With PBE, we obtain for Co substituting for Fe in L12 Ni3Fe (Pm-3m) (1 in 8) a lattice parameter a of 3.542 Å, a ⟨d⟩ from the doped site to its 12 NNs of 2.497 Å and a change in cell volume per atom of -0.222 %.
With revPBE, we obtain for the (11-20) facet of CdFPZn (#187) (film thickness 6.1 Å) a valence band maximum below the vacuum level of 5.28 eV.
With PBEsol, we obtain for aluminum at the silicon position (site 1 of 4) in CGe3Si4 (#160) (Al doping level: 6.25%) a mean density of states in a window of roughly ±0.4 eV centred on EF of 0.144 states/eV per atom.
With PBE, we obtain for a (100) film of CoFe (about 8 Å thick, with Pt for the outermost Fe) a magnetic moment per atom of 1.89 μB/atom.
With RPBE, we obtain for the (11-20) surface of Pb5SSe2Te2 (R3m) (8.8 Å film) an EA of 3.53 eV.
With PBE, we obtain for IrSi2Ti (#26) a lattice parameter a of 3.861 Å, a b lattice parameter of 4.671 Å, a c-axis length of 6.364 Å, a density of 8.573 g/cc, an average nearest-neighbour interatomic distance of 2.408 Å and a shortest interatomic contact of 2.403 Å.
Calculations on the (110) facet of C5Hf4Nb (#139) (film thickness 6.9 Å) with PBEsol yield an E_surf of 1.88 J m-2.
Calculations on tungsten at the niobium position in IrNbTa2 (#225) (on 1 of 8 sublattice sites) with PBEsol yield a mean density of states in a window of roughly ±0.4 eV centred on EF of 0.551 states/eV per atom.
Calculations on a sheet of BN (P-6m2) (3 layers) with LDA yield a valence band maximum below the vacuum level of 6.06 eV.
Calculations on Cl substituting for O (site 2 of 2) in NaCaBO3 (C2/c) (16.7% Cl) with r2SCAN yield a lattice parameter a of 5.305 Å, a b lattice parameter of 10.04 Å, a c-axis length of 6.849 Å, a mean separation between the doped site and its nearest neighbour (NN) of 1.961 Å and a change in cell volume per atom of 24.60 %.
Calculations on a free-standing 2D crystal of Br2Ca2CuO2 (#139) (3 layers thick) with r2SCAN+D3(BJ) yield a mean density of states in a window of roughly ±0.2 eV centred on EF of 0.117 states/eV per atom.
Calculations on the (100) surface of Si2CGe (Pmn21) (5.2 Å film) with PBEsol (remark: doubtful: it includes the strain energy of another functional's geometry) yield an E_surf of 1.45 J m-2.
With HSE06@PBE, we obtain for the (100) facet of Si3Sn (#10) (H-terminated 22.8 Å slab) an EA of 3.70 eV.
With r2SCAN, we obtain for nitrogen at the carbon position (site 2 of 2) in CGe2Si3 (#8) (on 1 of 6 sublattice sites) a lattice parameter a of 13.54 Å, a b lattice parameter of 3.635 Å, a c-axis length of 8.607 Å, a ⟨d⟩ from the doped site to its 4 NNs of 2.074 Å and a change in cell volume per atom of -0.017 %.
With PBE+D3(BJ), we obtain for a neutral carbon self-interstitial in CGe7 (#215) (32 atoms/cell) a mean density of states in a window of roughly ±0.4 eV centred on EF of 0.223 states/eV per atom.
Calculations on the (100) facet of SiSn (#25) (H-terminated 14.7 Å slab) with PBEsol yield a valence band maximum below the vacuum level of 4.41 eV.
Calculations on a (001) surface slab of Fe2Ni3 (thickness ≈ 13 Å, indexed as {110} in the underlying cubic cell, Pd substituted for the outermost Ni) with PBE yield a magnetic moment per atom of 1.46 μB/atom.
With MACE-MPA-0 (machine-learned potential), we obtain for a neutral tin vacancy (site 2 of 2) in C3Si2Sn (#156) (supercell size: 36 atoms, reference: pure elements) a formation energy of 3.24 eV.
Calculations on zinc at the aluminum position in AlO3Sc (#155) (on 1 of 8 sublattice sites) with SevenNet-l3i5+D3(BJ) (machine-learned potential) yield a substitutional energy of 4.58 eV.
Calculations on the (010) facet of O4TaV (#65) (film thickness 10.1 Å) with PBE yield an E_surf of 0.51 J m-2.
With WC, we obtain for the (010) surface of WMo3 (Cmmm) (8.9 Å film) (remark: doubtful) a mean density of states in a window of roughly ±0.2 eV centred on EF of 0.852 states/eV per atom.
Calculations on copper at the zinc position in NaSbZn (#129) (on 1 of 8 sublattice sites) with r2SCAN yield a lattice parameter a of 4.376 Å, a c-axis length of 7.481 Å, a ⟨d⟩ from the doped site to its 4 NNs of 2.732 Å and a change in cell volume per atom of -1.532 %.
With HSEsol, we obtain for cubic FeO3Sr a largest on-site spin moment of 3.670 μ_B. When FeO3Sr (Pm-3m) is measured, the ordered moment is 2.7 μB (cubic perovskite, for Fe, spiral order, near-stoichiometric oxygen).
With PBEsol, we obtain for the (010) facet of C2NbTa (#166) (film thickness 9.4 Å) a calculated bandgap energy of 0.00 eV.
Calculations on a (100) surface slab of In (~8 Å thick) with PBEsol (remark: doubtful) yield a mean density of states in a window of roughly ±0.2 eV centred on EF of 0.375 states/eV per atom.
Calculations on CaMgSi (#62) with PET-OMAD-S (machine-learned potential) yield a V/N of 22.3 Å³/atom. Experimentally, it has a volume of 22.93 Å³/atom (296 K, diffraction).
With SCAN, we obtain for a neutral Sn vacancy in SnSiGe2 (R3m) (28-atom cell) a mean density of states in a window of roughly ±0.4 eV centred on EF of 0.237 states/eV per atom.
With r2SCAN, we obtain for the (100) surface of Te (Cmmm) (9.0 Å film) (remark: doubtful: it includes the strain energy of another functional's geometry) an E_surf of 0.27 J m-2.
With PET-OMat-S (machine-learned potential), we obtain for a neutral tellurium-on-sulfur antisite defect in SSeTeZn3 (#156) (supercell size: 24 atoms, reference: pure elements) a formation energy of 0.61 eV.
Calculations on nitrogen at the oxygen position (6-fold site) in murdochite-type MnNi6O8 (#225) (N doping level: 6.25%) with PBE (remark: not the ground state) yield a mean density of states in a window of roughly ±0.4 eV centred on EF of 0.598 states/eV per atom, a near-EF spin polarization of -20.74 %, a cell spin magnetic moment of 21.6 μ_B and a largest on-site spin moment of 2.688 μ_B.
Calculations on the (001) surface of Cu2Sb-type MnAlGe (P4/nmm) (11.7 Å film) with PW91 yield a mean density of states in a window of roughly ±0.2 eV centred on EF of 0.463 states/eV per atom, a near-EF spin polarization of 0.55 % and a largest on-site spin moment of 2.019 μ_B.
Calculations on the (010) facet of beta-P2W (film thickness 11.1 Å) with r2SCAN yield a mean density of states in a window of roughly ±0.2 eV centred on EF of 0.318 states/eV per atom.